Simulation summary

DFT (PBEsol) gives SnGe (space group Pmma) a D(E) averaged from about 0.2 eV below to about 0.2 eV above E_F of 0.099 states/eV per atom.

DFT (PBEsol) gives Sn2Pd (space group No. 140) a D(E) averaged from about 0.2 eV below to about 0.2 eV above E_F of 0.418 states/eV per atom.

optPBE-vdW predicts that ordered Hf0.5Zr0.5SiO4 (space group No. 82) (-2.4% biaxial strain parallel to (001)) has an average volume per atom of 9.8 Å³/atom.

DFT (PBEsol) gives zinc-blende CdSe (space group No. 216) an average volume per atom of 28.2 Å³/atom. Measurements on CdSe (P63mc) find a volume of 28.05 Å³/atom (diffraction).

DFT (PBEsol) gives CuPd2Al (space group No. 225) an average volume per atom of 13.4 Å³/atom.

DFT (PBEsol) predicts that InAl3P3Sb (space group Pmm2) (+3% biaxial strain in the (001) plane, other dimensions held) (remark: without LO-TO splitting) has a maximum zone-center phonon frequency (no LO-TO splitting) of 392 cm^-1.

r2SCAN+D3(BJ) gives AlLaSb2S6 (space group No. 160) a m_e* of 0.37 m₀.

MACE-MPA-0 (machine-learned potential) gives ZnLa2Ca (space group No. 123) an average volume per atom of 33.6 Å³/atom.

DFT (PBEsol) predicts that Zr2WN3 (space group P-3m1) (remark: without LO-TO splitting) has a maximum zone-center phonon frequency (no LO-TO splitting) of 546 cm^-1.

r2SCAN+D3(BJ) predicts that HgAcO6I (space group No. 149) (-3% biaxial strain parallel to (0001)) has an average volume per atom of 15.2 Å³/atom.

HSE06 hybrid DFT predicts that Sc2S2Te (space group No. 160) has a calculated E_g^dir of 1.544 eV.

DFT (PBEsol) predicts that EuC2 (space group I4/mmm) (+3% biaxial strain in the (001) plane, other dimensions held) (remark: without LO-TO splitting) has a maximum zone-center phonon frequency (no LO-TO splitting) of 1748 cm^-1. As measured, unstrained EuC2 (C2/c) has a highest zone-centre phonon of 1837 cm⁻¹ (powder, Raman).